DFT results

PBE predicts that AuLi2KO2 [I4mm, No. 107] has a formation enthalpy of -1.23 eV per atom. r2SCAN predicts that MoPt2-type Pt2V [Immm, No. 71] ((100) in-plane biaxial strain of -1.2%) has a cell volume per atom of 14.2 Å³ per atom. When unstrained Pt2V (Immm) is measured, the volume is 14.39 Å³/atom (diffraction). PET-OMAD-S (machine-learned potential) predicts that stannite CZTS has a cell volume per atom of 19.4 Å³ per atom. Measurements on Cu2ZnSnS4 (I-4) find a volume of 20.02 Å³/atom (293 K, diffraction). PBEsol predicts that ordered MgS0.5Te0.5 [P3m1, No. 156] has a lowest optical phonon frequency at Γ (imaginary shown as negative) of 28.08 cm^-1, an average ε∞ of 5.077 and a mean long-wavelength refractive index of 2.253. r2SCAN gives NiPtRu2 [P3m1, No. 156] ((0001) in-plane biaxial strain of -1.5%) a cell volume per atom of 13.2 Å³ per atom. PET-OMat-S (machine-learned potential) gives LuLaFe4 [F-43m] a Hill-averaged shear modulus GH of 34.49 GPa, a Young's modulus (Voigt–Reuss–Hill average) of 89.82 GPa, a C11 of 114.7 GPa, a C12 of 56.14 GPa, a C44 of 38.49 GPa and a νH of 0.302. PET-OMat-S (machine-learned potential) gives europium(II) carbonate [R3m, No. 160] (external pressure of 12 GPa) a cell volume per atom of 11.1 Å³ per atom. PBE+D3(BJ) predicts that ZrSSe [C2/m] (+0.75% uniaxial strain along [010]) has a lowest optical phonon frequency at Γ (imaginary shown as negative) of 65.71 cm^-1. PBE predicts that AgCuB2H8 [P3m1, No. 156] (with the lattice vectors of NaAgB2H8) has a calculated min. direct gap of 2.229 eV. PBE+D3(BJ) predicts that silver iodide [F-43m, No. 216] (starting from the I-4m2 structure) has a calculated density of 5.687 g/cm3, a mean NN distance of 2.813 Å, a unit cell dimension a of 6.497 Å and a smallest separation between any silver atom and another atom of 2.813 Å. In experiments on it, the density is 5.68 g/cm³ (γ, 298 K) and a = 6.47 Å (cF8). PET-OMAD-S (machine-learned potential) gives GaBa2PO6 [Pmm2, No. 25] a cell volume per atom of 13.3 Å³ per atom. WC gives HfVS2Se2 [P-3m1, No. 164] (remark: doubtful: it includes the strain energy of another functional's geometry) a formation enthalpy of -1.09 eV per atom. HSE06 predicts that an isolated sheet of ordered Hf0.5Ti0.5AsBr has a calculated band gap Eg of 2.04 eV. mBJ predicts that ordered PbZr0.5Ti0.5O3 [Amm2, No. 38] has an orientationally averaged effective hole mass (harmonic average) of 0.669 m₀. PBEsol predicts that Nb3Si3C5 [Cm, No. 8] has a mean density of states in a window of roughly ±0.4 eV centred on EF of 0.193 states/eV per atom. GFN1-xTB (tight binding) predicts that beta-Sn [I41/amd] (-1% biaxial strain in the (001) plane) (remark: without LO-TO splitting) has a maximum zone-center phonon frequency (no LO-TO splitting) of 219 cm^-1. When unstrained Sn (beta-Sn, body-centred tetragonal, I41/amd) is measured, the highest zone-centre phonon is 125.1 cm⁻¹ (300 K, Raman scattering).